Simulation summary

trigonal CoNi2Pt2Si4 [P3m1], uniaxial strain ∥ [0001]: +1% by LDA → volume per atom 13.5 Å³ per atom
monoclinic GePd2Si [P21], uniaxial strain ∥ [010]: -1% by PBEsol (remark: doubtful: it relaxed to a cell whose proportions differ from the given one's by over 8%) → density of states within about 0.2 eV of the Fermi energy 0.302 states/eV per atom, strain energy E_s 0.678 meV atom⁻¹, uniaxial tensile stress (negative in compression) -1.414 GPa
monoclinic AlIn3N6Sc2 [Pm] by SevenNet-l3i5 (machine-learned potential) → lowest Γ-point phonon frequency excluding acoustic modes (imaginary reported as negative) 95.20 1/cm
cubic perovskite BaNbO3 [Pm-3m] by r²SCAN → volume per atom 13.8 Å³ per atom [measured: volume 13.18 Å³/atom (diffraction)]
orthorhombic O6ScSr2Ta [Amm2], shear strain of +5.4% between the [001] and [100] directions by PBEsol → strain energy E_s 8.307 meV atom⁻¹, shearing stress (τ) 3.771 GPa
hexagonal C2SiW [P63mc] by PBEsol → volume per atom 11.5 Å³ per atom
2H delafossite AlCuO2 by AM05 → computed smallest direct gap 2.577 eV
La2AuCoSb4 [P-4m2], -0.75% biaxial strain in the (001) plane by LDA → cell length a 4.308 angstrom, unit-cell edge length c 10.29 angstrom, crystal density 8.872 g/cm^3, average nearest-neighbor distance ⟨d_NN⟩ 2.902 angstrom, shortest center-to-vertex distance in the Sb coordination polyhedron 2.679 angstrom, maximum distance from Sb to its first-shell neighbors 3.343 angstrom
Ta2W3CN4 [I4/mmm] by PBEsol → ΔE_f -0.47 eV/atom
monoclinic FeLiO8S2 [C2/m] by PBEsol (remark: doubtful) → computed energy gap 0.73 eV
KLaSn2O6 [Cmmm], on the lattice of KLaTi2O6 by PBEsol → average nearest-neighbor distance ⟨d_NN⟩ 2.090 angstrom, average of the 6 shortest interatomic distances from the Sn site 1.958 angstrom
CsCl [Pm-3m], -4.5% biaxial strain in the (110) plane, other dimensions held by PBE → lowest Γ-point phonon frequency excluding acoustic modes (imaginary reported as negative) 86.10 1/cm, average high-frequency dielectric constant 2.918 [measured: unstrained CsCl (Pm-3m): electronic permittivity 2.63 (290 K)]
monoclinic BGaN4Sc2 [Pm] by HSEsol → computed smallest direct gap 3.028 eV
orthorhombic Ge2Si2TaTi3 [Pmmm], uniaxial strain ∥ [010]: +4.5% by r²SCAN → maximum distance from Ta to its first-shell neighbors 3.012 angstrom, average lateral strain -0.821 %
rhombohedral Cl12Cs4GeZr [R-3m] by PET-OMat-S (machine-learned potential) → elastic stiffness coefficient c44 3.92 GPa, Poisson's ratio from the Hill-averaged bulk and shear moduli 0.298, aggregate compressional wave velocity V_P 2.152 km s⁻¹, transverse elastic wave velocity in the polycrystal 1.155 km s⁻¹, Debye characteristic temperature from elastic data 118.7 K
monoclinic GeNiPtSi [P21] by PBEsol → shortest center-to-vertex distance in the Ge coordination polyhedron 2.475 angstrom, maximum distance from Ge to its first-shell neighbors 2.923 angstrom
In [I4/mmm] by PET-OMAD-S (machine-learned potential) (remark: doubtful) → volume per atom 25.6 Å³ per atom [measured: volume 26.02 Å³/atom (diffraction)]
CInNb2 MAX phase, under biaxial strain of +1.5% in the (11-20) plane, other dimensions fixed by PBEsol → density of states within about 0.2 eV of the Fermi energy 0.457 states/eV per atom, strain energy E_s 8.138 meV atom⁻¹, mean in-plane stress σ_∥ (positive = tensile) 5.844 GPa
tetragonal NbSe6Sr2Ti [P4/mmm] by PBE → cell length a 5.083 angstrom, unit-cell edge length c 10.10 angstrom, crystal density 5.029 g/cm^3, average nearest-neighbor distance ⟨d_NN⟩ 2.713 angstrom
HgSSbSe2, two-dimensional crystal by PBEsol → average nearest-neighbor distance ⟨d_NN⟩ 2.458 angstrom, thickness excluding van der Waals radii 4.967 angstrom, cell length a 6.587 angstrom, b-axis length 6.634 angstrom, average of the 4 shortest interatomic distances from the Sb site 2.569 angstrom
orthorhombic GeS2 [Ibam], ε_biax = -2.4% in the (001) plane by r2SCAN+D3(BJ) → maximum distance from Ge to its first-shell neighbors 2.226 angstrom, out-of-plane strain ε_⊥ for the (001) orientation 0.079 %
monoclinic Pt4S3Se4Te [Pm] by rev-vdW-DF2 → average of the 6 shortest interatomic distances from the Pt site 2.775 angstrom
triclinic Al3AsGa3P5 [P1], shear strain of +3% between the [100] and [001] directions by GFN1-xTB (tight binding) → strain energy E_s 2.842 meV atom⁻¹, shearing stress (τ) 1.411 GPa
monoclinic Nb3P4Ta [C2] by rev-vdW-DF2 → volume per atom 15.9 Å³ per atom